DFT (PBE) run on UIrSi (Pnma) finished: cell volume per atom = 17.0 Å³ per atom
DFT (PBEsol) run on Ba2La3As4 (R-3m), compare: mixture finished: V_PBEsol = 34.80 Å³ per atom, PBEsol formation enthalpy ΔHf at 0 K = -1.304 eV/atom
r2SCAN meta-GGA run on CaCu5-type LaCu5 (P6/mmm) finished: formation enthalpy = -0.14 eV/atom; vs lab value: formation enthalpy -75.7 kJ/mol, or -0.131 eV/atom (298 K)
r2SCAN meta-GGA run on WReB2 (Amm2), nonmagnetic calculation finished: bulk modulus = 364 GPa
r2SCAN meta-GGA run on Ac3CmBi4 (I4/mmm) finished: computed E_gap = 0.00 eV
HSE06 hybrid DFT run on TlCaI3 (Cmcm) finished: computed E_gap = 4.09 eV
DFT (PBE) run on CdMnO3 (Fd-3m) finished: maximum local magnetic moment = 2.35 μB, Js = 0.00 T, energy by which FM order is favored over the best competing order = -9 meV per magnetic atom
PBEsol+DMFT at 600 K run on cesium cobalt trichloride (P63/mmc), double counting: following, kelvin: 600 finished: mean long-time local moment on cobalt in dynamical mean-field theory = 2.9 μB
the Hubbard-I limit (on PBEsol, with multiplets scaled to measurement) run on A-gadolinium oxide finished: valency of the f-element ion within the Hubbard-I approximation = 3, valence-band-to-f charge-transfer energy in the Hubbard-I approximation = 8.1 eV
r2SCAN meta-GGA run on Ti2Pt2In (P42/mnm) finished: magnetic moment per atom = 0.00 μB per atom
r2SCAN+rVV10 run on LaZnNS (Cmc21) finished: magnetic moment per atom = 0.00 μB per atom
r2SCAN meta-GGA run on hexavanadium tridecaoxide (C2/m) finished: cell volume per atom = 11.9 Å³ per atom; vs lab value: volume 11.49 Å³/atom (diffraction)
r2SCAN meta-GGA run on Sr2PbSbO6 (P21/c) finished: cell volume per atom = 14.5 Å³ per atom
r2SCAN+rVV10 with independent particles and HSE06's gap, at long wavelengths run on BiSb3O8 (C2), gap: HSE06, wavelength: 589, thickness: 500 finished: n(0) (IPA) = 2.16, long-wavelength birefringence in the independent-particle approximation = 0.094
evGW0 from r2SCAN run on NaBaP (P-62m) finished: smallest direct gap from eigenvalue self-consistent GW0 = 1.91 eV
r2SCAN meta-GGA run on GeO2 (I-4m2) finished: me* = 0.52 m_0